With PET-OMAD-S (machine-learned potential), we obtain for CsKGe2I6 (R3m) a cell volume per atom of 40.6 Å³ per atom.

Calculations on beta-silicon nitride with PET-OMAD-S+D3(BJ) (machine-learned potential) yield a cell volume per atom of 10.4 Å³ per atom. In the lab, it shows a volume of 10.39 Å³/atom (200 K, diffraction).

Calculations on Bi2Se3 (Pnma) with DFT (PBE) yield a cell volume per atom of 30.4 Å³ per atom. When Bi2Se3 (Pnma) is measured, the volume is 28.11 Å³/atom (diffraction).

Calculations on α-mercurous molybdate with rev-vdW-DF2 yield a cell volume per atom of 16.5 Å³ per atom.

With r2SCAN meta-GGA, we obtain for Sc2O3 (P-3m1) a cell volume per atom of 11.0 Å³ per atom. When Sc2O3 (Ia-3) is measured, the volume is 11.80 Å³/atom (diffraction).

With DFT (PBE), we obtain for scandium bismuth oxide (ScBiO3) (R3c) a cell volume per atom of 14.1 Å³ per atom. In experiments on ScBiO3 (C2), the volume is 13.73 Å³/atom (diffraction).

Calculations on K2PdAs2 (Cmcm) with DFT (PBE) yield a cell volume per atom of 29.0 Å³ per atom.

Calculations on intermetallic Ni3Sn (P63/mmc) with DFT-LDA yield a cell volume per atom of 12.1 Å³ per atom. In the lab, Ni3Sn (P63/mmc) shows a volume of 12.89 Å³/atom (diffraction).

With DFT (PBEsol), we obtain for copper chromium disulfide (CuCrS2) (R3m) a cell volume per atom of 15.7 Å³ per atom. In experiments on it, the volume is 16.35 Å³/atom (300 K, diffraction).

Calculations on WMo (Ama2) with PET-OMat-S (machine-learned potential) yield a cell volume per atom of 16.2 Å³ per atom.

With MEAM (force field), we obtain for intermetallic FeCo3 (P4/mmm) a cell volume per atom of 11.3 Å³ per atom.

Calculations on potassium platinum nickel hydride (K4PtNiH4) (P4/mmm) with PET-OMat-S+D3(BJ) (machine-learned potential) yield a cell volume per atom of 19.1 Å³ per atom.